Simulation summary

Formula; Space group; System; Functional; Remark; Theoretical lowest direct bandgap [eV]; experiment
GaPSe4; I-4; (100) surface, 9.0 Å film; HSE06@PBE; -; 2.230; -
HfSeS; P3m1; 2D sheet, 2L; GGA-PBE; -; 1.644; -
sodium tin sulfide (Na4SnS4); P-421c; (001) slab, film thickness 14.0 Å; GGA-PBE; -; 2.033; -
Sn2GeSe6; P-31m; 2D sheet, 1L; HSE06@PBE; -; 1.455; -
Si3GeSn2(100) slab; Imm2; 6.2 Å film with H-terminated surfaces; HSE; -; 1.737; -
CuPt-ordered GaAlAs2; R3m; (11-20) surface, 6.1 Å film; PBE+D3(BJ); -; 0.530; -
low cristobalite (SiO2); -; (100) slab, film thickness 12.7 Å; PBE0@PBE; -; 5.038; bulk SiO2 (P42/mnm): optical gap 8.75 eV (single crystal, 290 K, optical absorption threshold)
rock-salt MgO(110) slab; -; film thickness 13.4 Å; LAK; -; 2.565; bulk MgO (rock salt, Fm-3m): band gap 7.7 eV
GeP; C2/m; sheet, 1 layer; PBE0@PBE; -; 3.129; bulk GeP (C2/m): band gap 0.9 eV
strontium calcium bromide (SrCaBr4); R-3m; -; RPBE; -; 4.350; -
Pb3SeTe2; I4/mmm; -; PBE+rVV10L; -; 0.328; -
Sc2InY2N5; Immm; (010) surface, 9.3 Å film; revTPSS; -; 0.797; -
CuPt-ordered InGaAs2(11-20) slab; R3m; film thickness 8.3 Å; RPBE; -; 1.289; Ga0.5In0.5As (alloy, F-43m): band gap 0.72 eV (polycrystal, 300 K, direct, n = 5e16 to 2.5e18 cm-3, photoconductivity)
In2AlPAs2(010) slab; Cm; film thickness 8.4 Å; GGA-PBE; -; 1.262; -
baddeleyite-type TaNO(001) slab; -; film thickness 7.7 Å; PBE0@PBE; -; 4.009; bulk TaNO (P21/c): smallest direct gap 2.67 eV (powder, optical)
α-Rh2O3(0001) slab; -; film thickness 9.4 Å; HSE; -; 1.944; bulk Rh2O3 (III, Pbca): band gap 1.2 eV
wurtzite MgTe(10-10) slab; -; film thickness 11.9 Å; HSE06@PBE; -; 3.243; bulk MgTe (β, wurtzite, P63mc): band gap 3.49 eV (direct)
rock-salt LiH(110) slab; -; film thickness 8.5 Å; HSE; -; 4.244; -
Cs2ClBr(10-10) slab; R-3m; film thickness 7.4 Å; GGA-PBEsol; -; 3.703; -
zirconium oxide (ZrO2); Pca21; (100) slab, film thickness 10.6 Å; RPBE; doubtful: the cells may differ in a second way, such as a distortion that only some of them made, so their differences needn't come from the stated change; 3.761; bulk ZrO2 (monoclinic, P21/c): smallest direct gap 5.3 eV (electron energy loss spectroscopy)
rock-salt CaTe; -; -; revPBE; -; 2.616; -
Li4NH(001) slab; I41/a; film thickness 12.3 Å; PBE0@PBE; -; 2.766; -
As2Te3; C2/m; 2D sheet, 1L; HSE; -; 1.203; bulk As2Te3 (C2/m): band gap 1.0 eV (298 K)
indium arsenide (InAs); -; slab model of the (110) surface, ≈9-Å-thick layer; LDA (VWN); -; 0.754; -